At the PBEsol level, MgAl₂Ge₂ (magnesium aluminum germanide) in P3̄m1 shows a cell volume per atom of 19.5 Å^3/atom.

According to PBE, Fe₅NiO₈ (iron nickel oxide) in R3̄m (remark: not the ground state; doubtful) has an average DOS within approximately ±0.4 eV of the Fermi level of 1.063 states/eV per atom.

According to PBEsol, CsGaTe₂ (cesium gallium telluride) in C2/c (-3% biaxial strain in the (010) plane, other dimensions held) has an average nearest-neighbor distance of 2.870 Å, a minimum first-shell distance around Ga of 2.590 Å and a longest Ga–X distance (X = first-shell neighbor) of 2.626 Å.

At the LDA level, Rb₂Cr₂O₇ (rubidium dichromate) in C2/c (+1.5% uniaxial strain along [010]) shows a unit cell dimension a of 12.90 Å, a b of 7.427 Å, a cell parameter along the c axis of 7.458 Å, a mass per unit volume of 3.598 g/cm^3, an average nearest-neighbor distance of 1.836 Å and a minimum first-shell distance around Rb of 2.778 Å. As measured, Rb2Cr2O7 (C2/c) has a = 13.33, b = 7.55, c = 7.73 Å (X-ray diffraction, on the paper's own axes). As measured, unstrained Rb2Cr2O7 (triclinic, P-1) has a density of 3.125 g/cm³.

According to PBE, InGaSb2 in Pmmn (at 8 GPa) has a calculated bandgap of 0.00 eV. Experiment gives Ga0.5In0.5Sb (alloy, F-43m) at ambient pressure a band gap of 0.43 eV.

According to PBE, a 2D sheet of NiBr₂ (nickel bromide) has an electron affinity χ of 5.17 eV.

According to PBE, Sc₂In₂AlN₅ (scandium indium aluminum nitride) in Cm has a calculated bandgap of 1.89 eV.

According to PET-OMat-S (machine-learned potential), CoCu2 in I4/mmm has a K0 of 160 GPa.

According to SevenNet-0 (machine-learned potential), Au4In7Sb in R3m has a C44 of 5.08 GPa, a νH of 0.439, a longitudinal acoustic velocity (polycrystalline average) of 2.417 km/s, a transverse wave speed cT in a polycrystalline solid of 0.800 km/s and a Debye temperature from elastic wave velocities of 92.39 K.

At the r2SCAN level, MgZnO2 in Cmmm shows a softest optical mode frequency at q = 0 (negative if unstable) of 73.42 cm-1.

At the PBE+U level, RbCuMnF₆ (rubidium copper manganese fluoride) in P1̄ shows a unit cell dimension a of 7.002 Å, a b of 7.394 Å and a cell parameter along the c axis of 7.481 Å.

At the r2SCAN level, HfNbCN in P4/mmm shows a cell volume per atom of 11.4 Å^3/atom.

At the PET-OMAD-S (machine-learned potential) level, PdSe (palladium(II) selenide) in P4₂/m (-1.5% biaxial strain in the (001) plane) shows a ΔE vs. the undeformed cell of 3.779 meV/atom and an average in-plane stress (σxx + σyy)/2 (tensile > 0) of -2.106 GPa.

According to LDA, ordered SnS₀.₇₅Se₁.₂₅ in Cm (-4.5% biaxial strain in the (010) plane) has a cell volume per atom of 22.1 Å^3/atom.

At the PET-OMat-S (machine-learned potential) level, Y₃GaN₄ (yttrium gallium nitride) in P3m1 (at 4 GPa) shows a cell volume per atom of 15.8 Å^3/atom.

According to PBE, K₂SnTe₃ (potassium tin telluride) in Cmce (-2.25% biaxial strain in the (010) plane, other dimensions held) has an average nearest-neighbor distance of 3.037 Å, a minimum first-shell distance around Sn of 2.768 Å and a longest Sn–X distance (X = first-shell neighbor) of 2.859 Å.

At the PBEsol level, ordered Sc₀.₁₂₅Al₀.₈₇₅N in Cm shows a calculated minimum direct band gap of 3.934 eV.

At the PBE level, ScAlSi₂O₇ in C2 shows an average distance from the Al site to its 6 nearest neighbors of 1.949 Å.

At the PBE level, ordered In₀.₅Al₀.₅P in P3m1 shows a softest optical mode frequency at q = 0 (negative if unstable) of 75.79 cm-1 and a mean electronic dielectric constant ε∞ of 9.240.

At the r2SCAN level, Si5C3Ge2 in I-4m2 (-3% biaxial strain in the (001) plane) (remark: doubtful) shows a ΔE vs. the undeformed cell of 15.70 meV/atom.

According to LDA, Ruddlesden-Popper barium orthoplumbate has a mean electronic dielectric constant ε∞ of 5.304 and a directionally averaged long-wavelength refractive index of 2.303.

According to r2SCAN+rVV10, CrSi2 in P6422 has a K0 of 222 GPa. As measured, CrSi2 (P6422) has a bulk modulus of 172 GPa (single crystal).

At the vdW-DF level, intermetallic FePd₂Ni₃ in P4mm (on the lattice of FeCo2Ni3) shows a net magnetic moment μ of 0.81 Bohr magnetons per atom.

According to PBE+D3, InB₆N₇ in Fmm2 has a formation energy per atom of -0.86 eV/atom.